{"formula": "ordered InP₀.₂₅As₀.₇₅", "sg": "#25", "case": "biaxially strained by +2.4% in the (001) plane", "xc": "GGA-PBE", "average volume per atom [A^3/atom]": 29.3}
{"formula": "AlAsIn₂P₂", "sg": "#44", "case": "in the In₂GaP₂As lattice", "xc": "mBJ", "hole conductivity effective mass (directional harmonic mean) [m_e]": 0.299}
{"formula": "BaO₉Sr₂Ti₃", "sg": "#164", "xc": "rigid-ion Morse (force field)", "elastic modulus C44 [GPa]": 80.09, "isotropic Poisson ratio (VRH)": 0.266, "polycrystalline longitudinal sound velocity [km/s]": 7.332, "transverse sound velocity v_t of the polycrystalline aggregate [km/s]": 4.142, "elastic-constant Debye temperature T_D [K]": 593.7}
{"formula": "MoNbSSe₃", "sg": "#156", "xc": "PBE+D3(BJ)", "E_form [eV atom⁻¹]": -0.85}
{"formula": "Ti3Mn3Sn2", "sg": "P-6m2", "case": "-0.5% uniaxial strain along [0001]", "xc": "GGA-PBE", "remark": "doubtful", "average volume per atom [A^3/atom]": 16.4}
{"formula": "Ag2V3S6Te", "sg": "P-62m", "case": "-2.4% uniaxial strain along [1-100]", "xc": "r²SCAN", "average volume per atom [A^3/atom]": 17.5, "observed": "unstrained Ag2V3S6Te (P-62m): volume 17.74 Å³/atom (293 K, diffraction)"}
{"formula": "Al₂LaO₆Y", "sg": "#123", "xc": "LAK", "remark": "doubtful: it includes the strain energy of another functional's geometry", "E_form [eV atom⁻¹]": -3.60}
{"formula": "Si₂Sr", "sg": "#139", "xc": "r²SCAN", "average volume per atom [A^3/atom]": 29.2, "observed": "Si2Sr (P4332): volume 23.26 Å³/atom (diffraction)"}
{"formula": "Ba₂O₆TiZr", "sg": "#225", "xc": "GGA-PBEsol", "average volume per atom [A^3/atom]": 13.5}
{"formula": "wurtzite AlSb", "case": "[11̄00]–[0001] shear strain: +1.5%", "xc": "GGA-PBEsol", "mean distance to the closest neighbouring atom [Å]": 2.665, "distance from antimony to the closest atom in its first coordination shell [Å]": 2.664, "maximum distance from Sb to its first-shell neighbors [Å]": 2.678}
{"formula": "Ni₃Pd", "sg": "#123", "xc": "AM05", "net magnetic moment μ [μB/atom]": 0.56, "observed": "Ni0.75Pd0.25 (alloy, Fm-3m): saturation moment per atom 0.59 μB"}
{"formula": "F₃La₂N₃Y₂", "sg": "#6", "case": "under uniaxial strain of -1.6% in the [001] direction", "xc": "GGA-PBE", "a [Å]": 6.549, "length of lattice vector b [Å]": 3.751, "c-axis lattice parameter [Å]": 7.030, "calculated density [g/cm3]": 5.342, "mean distance to the closest neighbouring atom [Å]": 2.329, "distance from fluorine to the closest atom in its first coordination shell [Å]": 2.279}